tungsten (I4/mmm)
functional: GGA-PBEsol
cell volume per atom: 16.1 Å³/atom
experiment: W (Im-3m): volume 15.85 Å³/atom (298 K, diffraction)

CuGa₃Sm (I4̄m2)
functional: GGA-PBE
cell volume per atom: 19.2 Å³/atom
experiment: CuGa3Sm (I4mm): volume 18.13 Å³/atom (293 K, diffraction)

hcp zinc, P = 6 GPa
functional: PBE+D3(BJ)
cell volume per atom: 13.3 Å³/atom
experiment: Zn (P63/mmc) at ambient pressure: volume 15.21 Å³/atom (diffraction)

CdMgO₃Zn (P1), P1 ordered phase, 69% dissimilar pairs
functional: SevenNet-l3i5 (machine-learned potential)
cell volume per atom: 13.8 Å³/atom

Al₄MgO₈Zn (F4̄3m)
functional: CHGNet 0.3.0 (machine-learned potential)
cell volume per atom: 9.7 Å³/atom

GePt₄Si₃ (Pm), (010) biaxial strain, ε = +1%
functional: PET-OMat-S (machine-learned potential)
cell volume per atom: 15.8 Å³/atom

NiSi2 (Fm-3m), -1.2% biaxial strain in the (001) plane
functional: GGA-PBE
cell volume per atom: 13.4 Å³/atom
experiment: unstrained NiSi2 (Fm-3m): volume 13.17 Å³/atom (diffraction)

Cd₃MgO₈Zn₄ (P3m1)
functional: GGA-PBE
cell volume per atom: 14.0 Å³/atom

CuPt-ordered As₂GaIn (R3m)
functional: PET-OMAD-S (machine-learned potential)
cell volume per atom: 25.5 Å³/atom

PdPt₃Si₄ (Pm)
functional: PET-OMAD-S (machine-learned potential)
cell volume per atom: 14.8 Å³/atom

Hg₄SSe₂Te (P3m1)
functional: PET-MAD-S 1.6 (machine-learned potential)
cell volume per atom: 30.2 Å³/atom

wurtzite gallium nitride, P = 8 GPa
functional: PW91
cell volume per atom: 11.6 Å³/atom
experiment: GaN (P63mc) at ambient pressure: volume 11.52 Å³/atom (diffraction)

NbMoSe2Te2 (P-6m2)
functional: PBE+D3(BJ)
cell volume per atom: 22.4 Å³/atom

GeN₈Si₅ (R3̄m), P = 6 GPa
functional: PET-OMat-S (machine-learned potential)
cell volume per atom: 8.5 Å³/atom

Ba₂O₆TeZn (Fm3̄m), (001) biaxial strain, ε = -2%
functional: GGA-PBE
cell volume per atom: 14.4 Å³/atom

PbTiO3 (P4mm)
functional: LDA
cell volume per atom: 12.0 Å³/atom
experiment: volume 12.67 Å³/atom (158 K, diffraction)

Cr₃Pt (P6₃/mmc)
functional: GGA-PBEsol
cell volume per atom: 12.3 Å³/atom
experiment: Cr3Pt (Pm-3n): volume 13.03 Å³/atom (diffraction)

orthorhombic lead hafnate (Pbam), uniaxial [010] strain of +1%
functional: GGA-PBE
cell volume per atom: 14.4 Å³/atom
experiment: unstrained PbHfO3 (Pbam): volume 14.12 Å³/atom (diffraction)

NiCu (Pm-3m)
functional: WC
cell volume per atom: 10.9 Å³/atom

kesterite-type CZTSe
functional: GGA-PBE
cell volume per atom: 24.0 Å³/atom
experiment: Cu2ZnSnSe4 (I-42m): volume 22.93 Å³/atom (diffraction)

Ti2NiSi6 (Immm)
functional: GGA-PBE
cell volume per atom: 15.4 Å³/atom

alpha-arsenic, uniaxial [11̄00] strain of +1.2%
functional: LDA
cell volume per atom: 20.6 Å³/atom
experiment: unstrained As (R-3m): volume 21.33 Å³/atom (78 K, diffraction)

AsGa₄P₃ (Pm)
functional: GFN1-xTB (tight binding)
cell volume per atom: 22.8 Å³/atom

Sc2GaAlO6 (Cm), +1.2% biaxial strain in the (100) plane
functional: PET-OMat-S (machine-learned potential)
cell volume per atom: 11.5 Å³/atom